## Rh (#225)
r²SCAN results
V/N: 13.7 A^3/atom
expt.: volume 13.75 Å³/atom (diffraction)

## Sc6Ni15Si7 (R-3m)
r²SCAN results
V/N: 13.2 A^3/atom

## InSn2Te2I (#63)
r²SCAN+rVV10 results
V/N: 33.1 A^3/atom

## CsScZr2N4 (P63/mmc)
r²SCAN+rVV10 results
V/N: 14.4 A^3/atom

## Mg2TiSnO6 (#146)
r²SCAN results
V/N: 10.8 A^3/atom

## Ca3LaHf4O12 (#6)
r²SCAN results
V/N: 13.0 A^3/atom

## Ba8O(O2)7 (P4/nmm)
r²SCAN results
V/N: 17.1 A^3/atom

## SiOSe3 (#144)
r²SCAN+rVV10 results
V/N: 26.8 A^3/atom

## Y8Co4PdSi4I7 (#160)
r²SCANh results
V/N: 28.1 A^3/atom

## TaNi2Pt (#139)
r²SCAN results
V/N: 13.3 A^3/atom

## W3PtC2 (#187)
r²SCAN results
V/N: 12.2 A^3/atom

## BaAgScTe3 (Cmcm)
r²SCAN+rVV10 results
V/N: 30.3 A^3/atom

## PbNiO3 (#161)
HSE06 results
V/N: 11.7 A^3/atom

## RuOs (#51)
r²SCAN results
V/N: 13.7 A^3/atom

## Cd2ZnGaSbTe3 (Pmn21)
r²SCAN+rVV10 results
V/N: 31.3 A^3/atom

## SrIn2Pb4 (P-1)
r²SCAN results
V/N: 30.6 A^3/atom

## LiMg6InS8 (#225)
r²SCAN results
V/N: 17.9 A^3/atom

## SrHf8C2N8 (#63)
r²SCAN results
V/N: 12.6 A^3/atom

## β-HfNBr (R-3m)
r²SCAN+rVV10 results
V/N: 18.3 A^3/atom
expt.: HfNBr (Pmmn): volume 21.12 Å³/atom (diffraction)

## ordered PtAs0.5P1.5 (#6)
r²SCAN+rVV10 results
V/N: 16.6 A^3/atom

## Al7C3N3 (P63mc)
r²SCAN results
V/N: 11.0 A^3/atom
expt.: volume 10.99 Å³/atom (diffraction)

## NbMoBC (#63)
r²SCAN results
V/N: 10.8 A^3/atom

## EuAl (#59)
r²SCAN results
V/N: 26.9 A^3/atom

## RbK2Tl2In2I7 (I4/mmm)
HSE06 results
V/N: 45.5 A^3/atom

## Sc15Hf6Hg4Cd2B36 (#12)
r²SCANh results
V/N: 11.6 A^3/atom

## BiScS3 (#148)
HSE06+D3 results
V/N: 23.1 A^3/atom

## NaGaF4 (#62), NSP calculation
r²SCAN results
V/N: 12.3 A^3/atom

## ordered Sc0.2Al0.8N (#160)
r²SCAN results
V/N: 10.8 A^3/atom

## Hf2Ta2GaC3 (#166)
r²SCAN results
V/N: 13.4 A^3/atom

## calcite-type FeBO3 (R-3c)
r²SCAN+U results
V/N: 9.0 A^3/atom
expt.: volume 8.95 Å³/atom (diffraction)

## Os3Ir7Al11 (#160)
r²SCAN results
V/N: 13.9 A^3/atom

## Nd2PdO4 (#64)
r²SCAN results
V/N: 14.5 A^3/atom